Calculated properties

| Compound | Space group | System | Theory | V/N [Å³/atom] | lab value |
|---|---|---|---|---|---|
| YH2F | P4/mmm | - | PET-MAD-S 1.6 (machine-learned potential) | 19.6 | - |
| SnBi2S6 | R3 | - | PBE+D3(BJ) | 25.3 | - |
| AgCd2CCl | Pmm2 | P4mm order | PET-OMAD-S (machine-learned potential) | 17.7 | - |
| CoFe | Cm | +2.4% uniaxial strain along [100] | PBEsol | 11.0 | unstrained CoFe (Pm-3m): volume = 11.66 Å³/atom (diffraction) |
| Cd3ZnSeTe3 | R3m | at 1.5 GPa | PBEsol | 30.2 | - |
| HfPtSi2 | Pmn21 | -2.4% biaxial strain in the (001) plane | PBE | 15.4 | - |
| Ag4In | P-6m2 | +1.2% biaxial strain in the (0001) plane | SevenNet-l3i5 (machine-learned potential) | 19.5 | - |
| ordered Al2S1.5Se1.5 | P2/m | - | r²SCAN+D3(BJ) | 20.1 | - |
| ilmenite NiTiO3 | R-3 | -2.4% uniaxial strain along [1-100] | rigid-ion Morse (force field) | 10.3 | unstrained NiTiO3 (R-3): volume = 10.08 Å³/atom (diffraction) |
| PdNiGeSi | Pm | - | MACE-MPA-0 (machine-learned potential) | 14.2 | - |
| PbSnAs2 | R3m | at 4 GPa | PET-OMAD-S+D3(BJ) (machine-learned potential) | 27.9 | - |
| yttrium sesquioxide | R-3c | - | SevenNet-0 (machine-learned potential) | 15.0 | Y2O3 (Ia-3): volume = 14.81 Å³/atom (diffraction) |
| ordered Si0.5Ge0.5 | R3m | - | GFN1-xTB (tight binding) | 23.1 | - |
| AgNa4Cl5 | Immm | -3% biaxial strain in the (001) plane | PBEsol | 20.8 | - |
| SrCaAl4Si4 | P2/m | - | PBE | 22.0 | - |
| Lu6AuHg | Pm-3 | - | PET-MAD-S 1.6 (machine-learned potential) | 24.5 | - |